First-principles data

NiPd3 (space group Pm-3m) by r²SCAN (remark: doubtful) → net magnetic moment 0.53 μB/atom
monoclinic FeCo2Ni3 (space group C2/m, monoclinic), at 10 GPa by GGA-PBEsol → net magnetic moment 1.29 μB/atom
tetragonal IrCu (space group P4/mmm, tetragonal), keeping the AlCu lattice by r²SCAN+rVV10 (remark: doubtful) → net magnetic moment 0.48 μB/atom
tetragonal Cs3CoBr5 (space group I4/mcm, tetragonal), -1% equibiaxial strain in (001) by rSCAN → net magnetic moment 0.33 μB/atom
orthorhombic Fe2PtPd (space group Cmmm, orthorhombic), at 8 GPa by LDA (VWN) → net magnetic moment 1.56 μB/atom
monoclinic MnFe2PdNi2 (space group Cm, monoclinic), +2.4% equibiaxial strain in (001) by GGA-PBEsol → net magnetic moment 1.71 μB/atom
orthorhombic Na2SrV4 (space group Ima2, orthorhombic) by GGA-PBE → net magnetic moment 0.00 μB/atom
monoclinic AgAu2VO4 (space group C2/c, monoclinic) by r²SCAN → net magnetic moment 0.00 μB/atom
Rb2Bi2Mn2O7 (space group P-3m1) by PBE+U → net magnetic moment 0.61 μB/atom
rhombohedral Mn3TeO6 (space group R-3, rhombohedral), -0.75% equibiaxial strain in (11-20) by GGA-PBEsol (remark: not the ground state) → net magnetic moment 1.50 μB/atom
fcc Ni by LDA → net magnetic moment 0.62 μB/atom; vs measured: saturation moment per atom 0.61 μB (fcc, 298 K)
cubic Pt3Fe (space group Pm-3m, cubic), keeping the Ni3Fe lattice by RPBE → net magnetic moment 0.89 μB/atom; vs measured: unstrained Fe0.25Pt0.75 (alloy, Fm-3m): saturation moment per atom 0.94 μB (4.2 K, magnetization)
orthorhombic VAsBr (space group Cmmm, orthorhombic) by HSE03 → net magnetic moment 0.11 μB/atom
monoclinic PtCrO2 (space group C2/m, monoclinic) by r²SCAN → net magnetic moment 0.00 μB/atom
cubic NiAg (space group Pm-3m, cubic) by GGA-PBEsol → net magnetic moment 0.09 μB/atom
orthorhombic FeCoPdNi (space group Pmmm, orthorhombic), +3% [010] uniaxial strain by GGA-PBEsol → net magnetic moment 1.41 μB/atom; vs measured: unstrained Fe0.25Co0.25Ni0.25Pd0.25 (alloy, Fm-3m): saturation moment per atom 1.458 μB (50 K, isothermal magnetization curve)
super-tetragonal BiFeO3, (001)-plane biaxial strain: +3%, cell clamped out of plane by rev-vdW-DF2 → net magnetic moment 0.00 μB/atom; vs measured: BiFeO3 (perovskite): saturation moment per atom 0.01 μB (in a saturating field, 5 K, weak ferromagnetism of canted antiferromagnet, epitaxial film, SQUID magnetometry)
rhombohedral PbFe2TiO6 (space group R3, rhombohedral), keeping the BaFe2TiO6 lattice by TPSS → net magnetic moment 0.00 μB/atom
cubic TiAu (space group Pm-3m, cubic), keeping the TiFe lattice by GGA-PBE → net magnetic moment 0.00 μB/atom
rhombohedral FePdNi2 (space group R3m, rhombohedral), -3% [0001] uniaxial strain by r²SCAN+rVV10 → net magnetic moment 1.20 μB/atom
rhombohedral Fe6TeSe5 (space group R32, rhombohedral) by r²SCAN → net magnetic moment 0.00 μB/atom
Co3Ag (space group I4/mmm), spins ferromagnetic by GGA-PBEsol → net magnetic moment 1.30 μB/atom
Mn2CoO3 (space group Immm), -0.8% biaxial strain in the (001) plane by LDA → net magnetic moment 1.91 μB/atom
LuCrAsS (space group P4/nmm) by HSE03 → net magnetic moment 0.00 μB/atom